Computed values

In experiments on SrFeO3 (Pm-3m), the saturation moment per atom is 0.7 μB (in a saturating field, 4 K, pulsed-field magnetization along [111]). MS-B86bl gives cubic perovskite SrFeO3 (space group Pm-3m) a magnetic moment of 0.73 μB per atom.

HSE predicts that GeCu2O4 (space group Fddd, #70) ((110) in-plane biaxial strain of -1%) has a magnetic moment of 0.00 μB per atom.

r²SCAN predicts that monoclinic wolframite-type WCuO4 ((010) in-plane biaxial strain of +2%) (remark: not the ground state) has a magnetic moment of 0.17 μB per atom.

r2SCAN+rVV10 gives L12 Pd3Cr (remark: not the ground state) a magnetic moment of 0.79 μB per atom.

HSE gives AuBe5-type Ni5Zr a magnetic moment of 0.34 μB per atom.

rVV10 predicts that VReS3Te (space group P3m1, #156) has a magnetic moment of 0.13 μB per atom.

DFT-LDA gives Ti2WS5Te (space group P3m1, #156) a magnetic moment of 0.02 μB per atom.

LAK gives MoMn2Al (space group Fm-3m) (-3% biaxial strain in the (001) plane) (remark: doubtful) a magnetic moment of 1.35 μB per atom.

GGA-PBEsol predicts that FeCo2Sb (iron cobalt antimonide) (space group I4/mmm, #139) ((001) biaxial strain, ε∥ = -1.5%, ε⊥ = 0) has a magnetic moment of 1.08 μB per atom.

In experiments on unstrained AlCo2Cr (Fm-3m), the saturation moment per atom is 0.388 μB. optB88-vdW predicts that full-Heusler AlCo2Cr ((001) in-plane biaxial strain of -1%) has a magnetic moment of 0.75 μB per atom.

r2SCAN+D3(BJ) gives Mo2VS5Se (space group P3m1, #156) (using the WMo2S5Se cell parameters) a magnetic moment of 0.11 μB per atom.

r²SCAN gives intermetallic Zr3FeZn2 (space group P4/mmm, #123) a magnetic moment of 0.07 μB per atom.